Computed values

We ran r2SCAN with independent particles and HSE06's gap, at 589 nm on Li2SrMg(PO4)2 (space group P-3, no. 147) (gap: HSE06, wavelength: 589, thickness: 500) and found that its refractive index at 589 nm, if that lies below the direct gap is 1.65 and its birefringence at 589 nm, if that lies below the direct gap is 0.000. We ran DFT (PBE) on Ho2Au5 (space group P21/m, no. 11) and found that its bulk modulus is 102 GPa. We ran r2SCAN meta-GGA on HoGaAl (space group P-6m2, no. 187) (remark: 4f moments left out) and found that its net moment is 0.00 μB per atom. Experimentally, BPO4 (tetragonal I-4) has an electronic permittivity of 2.7 (single crystal, in the basal plane, 300 K, FTIR reflectivity). We ran r2SCAN meta-GGA on BPO4 (space group P1) and found that its electronic permittivity by r2SCAN is 2.54.